DFT results

HSE06+D3 predicts that trigonal Zr₂N₂Se (space group P-3m1, #164) has a volume of 14.7 Å³ per atom.

r2SCAN meta-GGA gives cubic Pa₃Sb₄ (space group I-43d, #220) a volume of 27.9 Å³ per atom.

In the lab, AlF3 (R-3c) shows a volume of 10.92 Å³/atom (diffraction). r2SCAN meta-GGA gives pyrochlore aluminium trifluoride a volume of 14.0 Å³ per atom.

r2SCAN meta-GGA gives orthorhombic CsCuSnS₃ (space group P222₁, #17) a volume of 25.4 Å³ per atom.